Calculated properties

| formula | space group | system | measured | method | remark | result |
|---|---|---|---|---|---|---|
| RuWBr6 | P-31m | - | - | r²SCAN+U+rVV10 | the magnetic order is undecided | largest atomic moment 1.75 μB; magnetisation 0.11 T; size of the spin polarisation at Fermi level 100 %; lead of parallel spins over the best other order 3 meV per magnetic atom |
| orthorhombic magnesium tetraboride (MgB4) | Pnma | - | volume 9.04 Å³/atom (diffraction) | r²SCAN+rVV10 | - | volume 8.9 Å³ per atom |
| tetragonal Ti6PdCu2 | I4/mmm | - | - | r2SCAN | - | magnetic moment 0.00 μB per atom |
| monoclinic Ba2AgWO6 | C2/m | - | - | r2SCAN | - | volume 14.6 Å³ per atom |
| Bi2O2S | P4/nmm | - | - | HSE06 | - | theoretical least direct gap 1.32 eV |
| orthorhombic cesium chromate (Cs2CrO4) | Cmc2_1 | - | - | r2SCAN | - | magnetic moment 0.00 μB per atom |
| monoclinic yttrium(III) selenide (Y2Se3) | C2/m | - | - | HSE06 | - | theoretical band gap 2.06 eV |
| trigonal BiOsTcO6 | P312 | - | - | r2SCAN | - | density 8.38 g/cm³; cohesive energy 5.09 eV/atom |
| monoclinic magnesium cobalt hydride (Mg2CoH5) | C2/m | - | - | r2SCAN | - | magnetic moment 0.00 μB per atom |
| LaNI | C2/m | - | - | r²SCAN+rVV10 | - | volume 26.6 Å³ per atom |
| AgFeCl6 | P2/m | - | - | r²SCAN+U+rVV10 | - | magnetic moment 0.00 μB per atom |
| CoFe2TiO6 | R3 | - | - | r²SCAN+U | - | density 5.09 g/cm³; energy above competing phases 37 meV/atom |
| rhombohedral cobalt metasilicate (CoSiO3) | R-3 | - | - | r²SCAN+U | - | formation energy -2.30 eV per atom |
| hexagonal GdV2B6 | P6/mmm | - | - | r2SCAN | - | density 6.59 g/cm³; energy above competing phases 69 meV/atom; cohesive energy 6.31 eV/atom; states at Fermi level 0.29 per eV per atom |
| monoclinic V3Mo2O6 | C2/m | - | - | r²SCAN+U | - | largest atomic moment 2.14 μB; magnetisation 0.29 T; lead of parallel spins over the best other order -295 meV per magnetic atom |
| triclinic MgMnSbF7 | P1 | - | - | r²SCAN+rVV10 | - | magnetic moment 0.00 μB per atom |
| rhombohedral NaMnCl4 | R-3 | - | - | r²SCAN+U | - | density 2.39 g/cm³ |
| tetragonal dizirconium silicide (Zr2Si) | I4/mcm | - | resistivity 49.4 μΩ cm (tetragonal) | r2SCAN | - | phonon-limited resistivity at 300 K 20.4 μΩ cm |
| orthorhombic HfNiAl | Pnma | - | - | r2SCAN | - | density 9.43 g/cm³; energy above competing phases 51 meV/atom; cohesive energy 5.49 eV/atom; states at Fermi level 0.58 per eV per atom |
| tetragonal Ni4Sb | I4/m | double counting: fixed, kelvin: 600 | - | PBEsol+DMFT at 600 K with a fixed double counting, paramagnetic | - | paramagnet's gap by DMFT 0.0 eV; mass enhancement by DMFT 1.6; electronic heat capacity coefficient γ by DMFT, per formula unit 14.5 mJ/(mol K²); paramagnet's largest lasting local moment along one axis by DMFT 0.1 μB; largest instantaneous local moment along one axis by DMFT 0.98 μB |
| monoclinic CrCl | C2/m | - | - | r²SCAN+rVV10 | - | volume 19.5 Å³ per atom |
| cubic BaSrDyNbO6 | F-43m | - | - | HSE06 | - | formation energy -3.17 eV per atom |
| orthorhombic Li2CoOSe | Pmma | - | - | r2SCAN | - | largest atomic moment 2.29 μB; magnetisation 0.00 T; lead of parallel spins over the best other order -92 meV per magnetic atom |
| BaTa2Se3S | Cmm2 | - | - | r²SCAN+rVV10 | - | formation energy -1.39 eV per atom |